Calculated properties

Task: estimate the r²SCAN result for MoTaLiO6 in #8.
Answer: computed energy gap 2.77 eV

Task: estimate the r²SCAN result for BaIrAsH in P4/nmm.
Answer: magnetic moment per atom 0.00 Bohr magnetons per atom

Task: estimate the r²SCAN result for Mn3Sr2As2O2 in #139.
Answer: mass per unit volume 5.45 g/cc, signed distance to the hull of all other phases (positive above) -49 meV atom⁻¹, cohesive energy of the solid 4.41 eV atom⁻¹ and DOS at the Fermi level 0.27 per eV per atom

Task: estimate the r2SCAN+D4 result for As2O3 in #4.
Answer: formation energy per atom -1.27 eV atom⁻¹
In the lab, As2O3 (claudetite (monoclinic), P21/c) shows a formation enthalpy of -1.357 eV/atom.

Q: What does r²SCAN give for HfBaRb2Si2O8 in #164?
A: The magnetic moment per atom is 0.00 Bohr magnetons per atom.

Q: What does optB86b-vdW give for P2O2I5Cl in P1?
A: The average volume per atom is 34.3 Å3/atom.

Task: estimate the r2SCAN+rVV10 result for RuBaCl6 in #166.
Answer: average volume per atom 25.0 Å3/atom

Q: What does r2SCANh give for CaSbO2Br in #11?
A: The computed min. direct gap is 4.77 eV, the mass per unit volume is 4.50 g/cc and the signed distance to the hull of all other phases (positive above) is -42 meV atom⁻¹.

Q: What does PBE give for LuTaC2 in R-3m?
A: The magnetic moment per atom is 0.00 Bohr magnetons per atom.

Q: What does r2SCAN+rVV10 give for double perovskite BiLuBa2O6?
A: The formation energy per atom is -2.75 eV atom⁻¹.

Task: estimate the HSE06 result for Ag2PbO2 in C2/c.
Answer: computed energy gap 2.13 eV

Q: What does r²SCAN give for CoGeS3 in P42/mcm?
A: The maximum altermagnetic spin splitting is 0.35 eV, the average AM spin splitting is 0.084 eV and the E(lowest non-altermagnetic order) − E(lowest altermagnetic order) is 0.7 meV per magnetic atom.

Q: What does HSE06 give for K2O in #139?
A: The formation energy per atom is -0.83 eV atom⁻¹.
In experiments on K2O (Fm-3m), the formation enthalpy is -363.3 kJ/mol (298 K, Kubaschewski thermochemical tables).

Task: estimate the PBE result for NdAuSb in P63/mmc.
Answer: formation energy per atom -0.92 eV atom⁻¹

Q: What does r²SCAN give for GaCuSr2O3S in #129?
A: The mass per unit volume is 5.51 g/cc, the signed distance to the hull of all other phases (positive above) is 15 meV atom⁻¹ and the cohesive energy of the solid is 4.94 eV atom⁻¹.

Q: What does r²SCAN give for AlCoMnTa in #216?
A: The average volume per atom is 12.8 Å3/atom.